First-principles data

InPbO2 [No. 123] / MACE-MPA-0 (machine-learned potential) / formation energy per atom -1.0 eV per atom
zinc metatitanate [No. 12] / PBE / calculated band gap 3.0 eV [experiment: ZnTiO3 (R-3): band gap = 3.06 eV]
MoWO5 [I4mm] / PBE / near-Fermi-level density of states (DOS, window half-width ≈ 0.2 eV) 0.403 states/eV per atom
HfTaSi2 [No. 166] / PBE / cell volume per atom 18 Å^3/atom
La2RuCuSb4 [No. 115], +0.5% biaxial strain parallel to (100) / PBEsol / near-Fermi-level density of states (DOS, window half-width ≈ 0.2 eV) 0.742 states/eV per atom / largest atomic spin magnetic moment 0.000 μB
titanium(IV) oxide (anatase), +2.4% biaxial strain parallel to (001) / GW (G0W0@PBEsol) / calculated Eg (direct) 3.804 eV [experiment: unstrained TiO2 (anatase, I41/amd): smallest direct gap = 3.5 eV]
rhombohedral tetraaluminium tricarbide, +2% uniaxial strain parallel to [0001] / PBEsol / E_strain 4.973 meV per atom / uniaxial tensile stress (negative in compression) 6.792 GPa
carbon [No. 227] / HSE06@PBE / calculated Eg (direct) 6.903 eV [experiment: smallest direct gap = 7.3 eV (ultraviolet reflectance with Kramers-Kronig analysis)]
FeAg3 [Pm-3m] / PET-OMat-S (machine-learned potential) (remark: not the ground state; without LO-TO splitting) / highest phonon wavenumber at q = 0 (without LO–TO splitting) 175 1/cm
rubidium tribromoplumbate [No. 221], P = 2 GPa / LDA (remark: without LO-TO splitting) / highest phonon wavenumber at q = 0 (without LO–TO splitting) 156 1/cm
ZrCo6Ge3Si3 [No. 187] / r²SCAN / formation energy per atom -0.3 eV per atom
ferroelectric sodium nitrite, -2.4% biaxial strain parallel to (100) / PBEsol / cell volume per atom 13 Å^3/atom [experiment: unstrained NaNO2 (Imm2): volume = 13.83 Å³/atom (diffraction)]
Mn6O [No. 162], uniaxial ε_[0001] = +1.5%, ε⊥ = 0 / CHGNet 0.3.0 (machine-learned potential) (remark: doubtful: it relaxed to a cell whose proportions differ from the given one's by over 8%) / E_strain 2.464 meV per atom / uniaxial tensile stress (negative in compression) 4.796 GPa
CoNi3Si4 [R3], -2% biaxial strain in the (0001) plane / MACE-MPA-0 (machine-learned potential) / E_strain 9.182 meV per atom / average in-plane normal stress (+ tensile, − compressive) -6.889 GPa
Be3Al [No. 187] / revPBE / near-Fermi-level density of states (DOS, window half-width ≈ 0.2 eV) 0.295 states/eV per atom / mean Fermi speed 8.608 10⁵ m/s
Co3Bi2Te2 [No. 12] / WC / formation energy per atom 0.1 eV per atom